Calculations on yttrium cobalt nickel boride (YCo2Ni2B) in C222, orthorhombic with PBEsol yield an E_form of -0.41 eV per atom.

Calculations on HfTiO4 in I-4m2 with SevenNet-0 (machine-learned potential) yield an E_form of -3.31 eV per atom. When HfTiO4 (orthorhombic alpha-PbO2 type, disordered, Pbcn) is measured, the formation enthalpy is -2034 kJ/mol (powder, 298 K, oxide-melt solution calorimetry with tabulated oxide enthalpies).

With PBEsol, we obtain for magnesium zinc oxide (Mg5ZnO6) in C2/m, monoclinic an E_form of -2.55 eV per atom.

With PET-OMAD-S+D3(BJ) (machine-learned potential), we obtain for Na2PtH6 in Fm-3m an E_form of -0.40 eV per atom.

With PBE, we obtain for SnSeS in Imma (remark: doubtful: it includes the strain energy of another functional's geometry) an E_form of -0.35 eV per atom.

With PW91, we obtain for titanium nickel silicide (TiNiSi2) in Pmmn, orthorhombic (remark: doubtful: it includes the strain energy of another functional's geometry) an E_form of -0.47 eV per atom.

Calculations on W4Te3SSe4 in Pm, monoclinic with rev-vdW-DF2 yield an E_form of -0.40 eV per atom.

With revPBE, we obtain for Ge4BiSb3Te10 in Pm, monoclinic (remark: doubtful: it includes the strain energy of another functional's geometry) an E_form of -0.09 eV per atom.